According to DFT-r2SCAN, Si$_{4}$GeSn$_{3}$ (Pmm2) (biaxially strained by -0.8% in the (010) plane) has a length of lattice vector a of 4.136 Å, a lattice parameter b of 8.284 Å, a c-axis length of 5.882 Å, a density of 4.458 g cm⁻³, a mean nearest-neighbor separation of 2.481 Å and a minimum first-shell coordination distance d$_{min}$ of Si of 2.421 Å.
At the DFT (LDA) level, PtNiCo$_{2}$Ca$_{4}$N$_{4}$ (Fmmm) shows a ΔE$_{f}$ of -0.92 eV per atom.
At the PET-OMAD-S+D3(BJ) (machine-learned potential) level, Ga$_{2}$SeS (R3m) (under biaxial strain of +2% in the (0001) plane, other dimensions fixed) shows an E$_{strained}$ − E$_{unstrained}$ of 7.049 meV atom⁻¹ and a mean biaxial stress (tension positive) of 2.522 GPa.
According to DFT-r2SCAN, ZnPtAgTa (I$\bar{4}$m2) has an electronic density of states near the Fermi level (within about 0.2 eV) of 0.277 states/eV per atom and an avg. Fermi velocity v$_{F}$ of 2.989 10⁵ m/s.
According to r2SCAN+D3(BJ), Sb$_{2}$Se$_{3}$ (P$\bar{3}$m1) has an atomic volume of 27.5 Å³ per atom. In the lab, Sb2Se3 (Pnma) shows a volume of 26.92 Å³/atom (diffraction).
According to sX-LDA, YLaO$_{3}$ (P3m1) (biaxially strained by -1.5% in the (0001) plane) has a calculated lowest direct band-gap energy E$_{dir}$ of 5.791 eV.
At the DFT-r2SCAN level, Sn$_{6}$S$_{3}$TeSe$_{2}$ (Cm) (remark: doubtful: the gap is so narrow that the bands may be inverted) shows a directionally averaged hole effective mass (harmonic mean) of 0.180 m_0.
According to DFT-r2SCAN, RhAgRb$_{2}$F$_{6}$ (Fm$\bar{3}$m) (cell parameters taken from Cs$_{2}$AgRhF$_{6}$) has a static relative permittivity of 9.2.
According to vdW-DF-cx, SiGe (Pmma) has an E − E$_{ZB}$ of -6.38 meV atom⁻¹.
According to DFT-PBEsol, Ru$_{3}$WSi$_{2}$ (P4/mmm) has an electronic density of states near the Fermi level (within about 0.4 eV) of 0.426 states/eV per atom.
At the MACE-MPA-0 (machine-learned potential) level, PtFe$_{2}$Mn (R$\bar{3}$m) (remark: not the ground state) shows a ΔE$_{f}$ of 0.05 eV per atom.
At the DFT-PBEsol level, CsInW2O8 (P-3m1) (-3% biaxial strain in the (10-10) plane) shows an atomic volume of 19.4 Å³ per atom.
According to r2SCAN+D3(BJ), Mo3PtS7Te (P3m1) has an electronic density of states near the Fermi level (within about 0.4 eV) of 0.245 states/eV per atom.
According to DFT-r2SCAN, Nb3Sc2Zn (P4/mmm) has a density of 6.387 g cm⁻³, a mean nearest-neighbor separation of 2.841 Å, a length of lattice vector a of 2.860 Å, a c-axis length of 13.80 Å and a Nb-site bond length averaged over the 12 nearest neighbours of 2.997 Å.
At the DFT-r2SCAN level, Al$_{2}$CuZr (Cmcm) shows an electronic density of states near the Fermi level (within about 0.2 eV) of 0.641 states/eV per atom.
According to DFT-r2SCAN, In2Al3P4As (Imm2) has an atomic volume of 22.9 Å³ per atom.
At the GW (G0W0 from PBEsol) level, RbScSe2 (R-3m) shows a calculated energy band gap of 2.78 eV.
According to rev-vdW-DF2, AuBS2 (I-42d) has a calculated lowest direct band-gap energy E$_{dir}$ of 1.508 eV.
According to DFT-r2SCAN, Pt$_{4}$Ti$_{4}$Ge$_{3}$Si (Amm2) has a ΔE$_{f}$ of -1.00 eV per atom.
At the DFT-PBEsol level, NiAsS (Pmn2$_{1}$) shows a v$_{L}$ (polycrystal) of 5.850 km/s, an aggregate shear-wave velocity V$_{S}$ of 3.076 km/s and a θ$_{D}$ from the mean sound velocity of 413.2 K.
According to DFT-r2SCAN, Cu$_{2}$BaS$_{2}$ (I4$_{1}$/amd) has a wavenumber of the lowest-lying optical phonon at the Brillouin zone centre (negative if imaginary) of 31.49 cm-1, a mean clamped-ion dielectric constant of 5.363 and a long-wavelength refractive index n$_{∞}$ averaged over polarisation directions of 2.316.
According to SCAN, In3AlN3Sb (Cm) has an electronic density of states near the Fermi level (within about 0.2 eV) of 0.041 states/eV per atom.
At the DFT-PBEsol level, Ni$_{2}$YGeAs (I4mm) shows a bulk modulus of 133 GPa.
At the PET-OMat-S (machine-learned potential) level, BaSrPdMg (R3m) (remark: without LO-TO splitting) shows a highest-frequency Γ mode without LO–TO splitting of 241 cm-1.